formula, space group, case, functional, remark, result, measured
LiZnBO3, P-1, -, MACE-MPA-0+D3(BJ) (machine-learned potential), -, shear modulus (Hill average) 33.40 GPa; Young's modulus (Hill average) 86.29 GPa; Poisson's ratio (Hill average) 0.292; longitudinal speed of sound in a polycrystal 5.676 km/s; transverse speed of sound in a polycrystal 3.078 km/s; elastic Debye temperature 470.0 K, -
CuGaSTe, "P-3m1, #164", -, HSE06+D3(BJ), -, energy of formation -0.09 eV/atom, -
ordered Ge0.25Si0.75, "P-4m2, #115", under +4.5% shear between [100] and [001], HSE06, -, calculated band gap 0.66 eV, -
HfZr2BC, "C2/c, #15", -, HSE12s, -, density of states within about 0.4 eV of the Fermi level 0.346 states/eV per atom; energy of mixing from HfZr2C2 and HfZr2B2 in the Immm structure -7.003 meV/atom, -
Cu2Sb-type MnAlGe, "P4/nmm, #129", uniaxially strained by +1% along [001], r²SCAN, -, volume 14.9 Å³/atom, unstrained MnAlGe (P4/nmm): volume = 15.15 Å³/atom (diffraction)
magnesium aluminum selenide (MgAl2Se4), "P-42m, #111", -, PBEsol+D3(BJ), -, calculated band gap 1.99 eV, -
ordered W0.5Mo0.5S2, "P-6m2, #187", uniaxially strained by -1% along [11-20], BEEF-vdW, without LO-TO splitting, top optical phonon 456 cm-1, -
intermetallic Ta2HfW5, "P-4m2, #115", -, PBEsol, -, elastic constant C33 377.7 GPa; elastic constant C44 91.07 GPa; Poisson's ratio (Hill average) 0.332; longitudinal speed of sound in a polycrystal 4.585 km/s; transverse speed of sound in a polycrystal 2.302 km/s; elastic Debye temperature 301.8 K, -
antiperovskite Gd3AlC, -, biaxially strained by -2.4% in the (001) plane, SevenNet-0 (machine-learned potential), -, volume 23.3 Å³/atom, -
ordered Hg0.25Zn0.75S0.25Se0.75, "P3m1, #156", -, HSE06, -, lowest optical phonon at the zone centre (negative if imaginary) 28.54 cm⁻¹, -
B3 MgSe, -, biaxially strained by +1.2% in the (001) plane, PBEsol, -, "energy relative to the unstrained cell 0.840 meV/atom; mean in-plane stress, positive in tension 0.456 GPa", -
magnesium titanium oxide (Mg6TiO8), "Fm-3m, #225", uniaxially strained by -0.75% along [001], HSE06, -, volume 9.9 Å³/atom, -
intermetallic VPtAl, "F-43m, #216", at the lattice parameters of TaPtAl, PBEsol+DMFT, -, calculated band gap 0.00 eV, -
ordered ScP0.25As0.75, "Cmmm, #65", uniaxially strained by -1.5% along [010], PBEsol, -, lowest optical phonon at the zone centre (negative if imaginary) 117.2 cm⁻¹, -
HgCd5S3Se3, "P3m1, #156", -, r²SCAN, -, volume 27.2 Å³/atom, -
ordered Cs0.25K0.25Rb0.5LiTe, "I4mm, #107", "(001) in-plane biaxial strain of +1.5%, no out-of-plane cell relaxation", PBEsol, -, static permittivity 9.2, -